DFT results

We ran r²SCAN on RaSrNi2Si2 (space group Pcca) and found that its E$_{f}$ is -0.48 eV atom⁻¹.
We ran RPBE on rock-salt YTe (space group Fm-3m) (compare: structure) and found that its volume calculated with the RPBE functional is 30.15 A^3/atom and its energy of formation E$_{f}$ at the RPBE level is -1.266 eV atom⁻¹. As measured, YTe (Fm-3m) has a volume of 28.57 Å³/atom (diffraction).
When a H$_\text{i}$ center in normal spinel MgIn$_{2}$S$_{4}$ is calculated with the study of a defect (r2SCAN+rVV10, against HSE06's band edges), the energy of formation of the defect with the Fermi energy at the gap centre, in the growth limit that favours it is 1.10 eV.
When CuGaO$_{2}$ (dopant: Mg, doping density: 10^20.7/cm³, growth: 650 °C at anion share 0.6 and Cu share 1) is calculated with r2SCAN, the log10 of the free hole concentration p in cm⁻³ is 19.36 and the base-10 logarithm of the compensating charge per cubic centimeter is 12.23.
We ran r²SCAN on BaPd$_{2}$Ge$_{2}$ (space group I4/mmm) and found that its volumetric mass density is 7.38 g cm⁻³, its energy of cohesion is 4.29 eV atom⁻¹ and its DOS at the Fermi level is 0.547 per eV per atom.
When Ca$_{6}$WH$_{12}$ (space group R$\bar{3}$) is calculated with r2SCAN+rVV10, the magnetization M is 0.00 Bohr magnetons per atom.
We ran r²SCAN on CuSnF$_{6}$ (space group P$\bar{1}$) and found that its volume per atom is 13.1 A^3/atom. Experimentally, CuSnF6 (P-1) has a volume of 13.44 Å³/atom (diffraction).
We ran r²SCAN on SiO2: α-quartz with 2 N and 1 O added, structure 858e27 and found that its energy relative to the starting structure is -1.62 eV.
When ThGeSe (space group P2$_{1}$/m) is calculated with r2SCAN+rVV10, the volume per atom is 24.2 A^3/atom.
When CsCuWTe$_{4}$ (space group I$\bar{4}$) is calculated with a learned potential, on a structure that the potential relaxed and DFT didn't, the V$_{MLIP}$ (MLIP-relaxed geometry, not DFT-relaxed) is 33.27 A^3/atom, the formation energy from a machine-learning potential on its own relaxed structure without DFT relaxation is -0.331 eV atom⁻¹ and the energy relative to competing phases from a machine-learning potential, on a geometry optimized with the potential but not with DFT is 84 meV per atom.
When GaAs grown at 900 °C (anion share 0.66) with Zn at a doping level of 10^19 cm⁻³ is calculated with r2SCAN (remark: in holes, at the solubility limit), the common logarithm of the doping limit per cubic centimetre is 20.74.
We ran PBE on the V Σ5(210) CSL boundary with two atoms of boron and found that its γ$_{GB}$ is -2.42 J/m^2, its grain boundary segregation energy is -2.25 eV per solute and its solute embrittlement potency (EP) is -0.433 eV per solute.
When NaSbClF$_{5}$ (space group P1) is calculated with r2SCAN+rVV10, the conduction-band effective mass is 0.95 m_e.
We ran r²SCAN on TlZnP$_{3}$O$_{9}$ (space group P$\bar{6}$c2) and found that its volumetric mass density is 4.37 g cm⁻³, its energy above the lowest-energy combination of other phases is 9 meV per atom and its energy of cohesion is 4.94 eV atom⁻¹.
When RbTh$_{3}$As$_{4}$ (space group R$\bar{3}$m) is calculated with PBE, the magnetization M is 0.00 Bohr magnetons per atom.
We ran r2SCAN+rVV10 on Pt3O4 (space group Pm-3n) and found that its E$_{f}$ is -0.59 eV atom⁻¹. Experiment gives Pt3O4 (phase not stated) a formation enthalpy of -39 kcal/mol, or -0.242 eV/atom (298 K).